Calculated properties

Compound, Symmetry, System, Functional, Remark, net magnetization [μ_B/atom], experiment
Bi₂FeAlO₆, "R3, No. 146", +2% biaxial strain in the (0001) plane, DFT-r2SCAN, not the ground state, 0.50, -
SrFeCO₂, "P4/mmm, No. 123", spins alternating (001) planes, DFT-PBE, -, 0.00, -
VO (vanadium(II) oxide), "R3̄m, No. 166", -0.5% uniaxial strain along [0001], mBJ, -, 0.00, -
LiErSe₂, "R3̄m, No. 166", -, DFT-PBEsol, -, 0.72, -
AgNi, "P3m1, No. 156", -, WC, -, 0.26, -
OsNi₂Si, "Fm3̄m, No. 225", on the lattice of MnNi2Si, DFT-r2SCAN, -, 0.00, -
La₄PdNiO₈, "C2/m, No. 12", -, DFT-PBEsol, not the ground state, 0.08, -
V₄SiSb₂, "I4/mcm, No. 140", -, DFT-PBE, -, 0.00, -
CrWN₂, "P6̄m2, No. 187", "-1.5% biaxial strain in the (0001) plane, other dimensions held", DFT (LDA), -, 0.00, -
IrFe₂Pt, "P4/mmm, No. 123", -, DFT-PBE, -, 0.00, -
Cr₂Te₃ (dichromium tritelluride), "R3̄, No. 148", -, DFT-PBEsol, -, 1.21, Cr2Te3 (P-31c): net moment = 0.8 μB/atom (from magnetisation measurements)
Cs₃MnF₆, "P1̄, No. 2", -, PBE+U, -, 0.40, -
Ni₂PClBr₂, -, "sheet, +3% uniaxial strain in its plane, at right angles to a shortest lattice vector", DFT-PBEsol, -, 0.18, -
Ag₂PbTiO₄, "P3̄m1, No. 164", at 4 GPa, DFT (LDA), -, 0.08, -
Fe₇Pd, "Cmmm, No. 65", -1% uniaxial strain along [100], DFT-PBEsol, -, 2.16, -
BiFeO₃ (bismuth iron oxide), "R3m, No. 160", -, DFT-PBEsol, -, 0.62, "BiFeO3 (perovskite): saturation moment per atom = 0.01 μB (in a saturating field, 5 K, weak ferromagnetism of canted antiferromagnet, epitaxial film, SQUID magnetometry)"